Compound, Space group, System, Theory, Remark, Volume per atom [Å3/atom], experimental value
cubic BaTaO3, Pm-3m, "biaxial ε_∥ = -2%, (001) plane", PET-OMat-S (machine-learned potential), -, 13.7, -
fluorite-type NiSi2, -, uniaxial [110] strain of -3%, PET-MAD-S 1.6 (machine-learned potential), -, 12.7, unstrained NiSi2 (Fm-3m): volume = 13.17 Å³/atom (diffraction)
orthorhombic Ti4CN3, Pmmm, "biaxial ε_∥ = +3%, (001) plane", PBEsol, -, 9.8, -
cubic ZrSiO4, F-43m, -, rigid-ion Morse (force field), -, 24.4, ZrSiO4 (I41/amd): volume = 10.90 Å³/atom (diffraction)
Cu2ScAlO4, C2/m, -, PBE+U, -, 11.8, -
trigonal Ga4Al2P3As3, P3m1, -, GFN1-xTB (tight binding), -, 22.6, -
trigonal ordered Zr0.5Ti0.5S2, P-3m1, "biaxial ε_∥ = -2.4%, (0001) plane", PBE+D3(BJ), -, 19.1, -
M'-LuTaO4, -, -, SevenNet-0 (machine-learned potential), doubtful: it relaxed to a cell whose proportions differ from the given one's by over 8%, 12.6, volume = 11.92 Å³/atom (diffraction)
rhombohedral CuZn, R-3m, "biaxial ε_∥ = +1.5%, (0001) plane", MACE-MPA-0 (machine-learned potential), -, 13.4, unstrained CuZn (Pm-3m): volume = 12.77 Å³/atom (diffraction)
rhombohedral Ta2NbN3, R32, "biaxial ε_∥ = +1.6%, (10-10) plane", SevenNet-l3i5 (machine-learned potential), -, 11.2, -
cubic PdPt3, Pm-3m, -, PBEsol, -, 14.9, -
BaSrTi2O6, Fm-3m, -1.6% uniaxial strain along [001], PET-OMat-S (machine-learned potential), -, 12.6, -
tetragonal SnS2, P42/mnm, -, PBE, -, 25.0, -
CdPb3Te4, Pm-3m, -, PET-OMAD-S (machine-learned potential), -, 32.0, -
orthorhombic Ga2AlSb3, Imm2, -, PBEsol, -, 28.8, -
tetragonal SiS2, I-42d, -, SevenNet-0 (machine-learned potential), -, 23.2, volume = 21.34 Å³/atom (diffraction)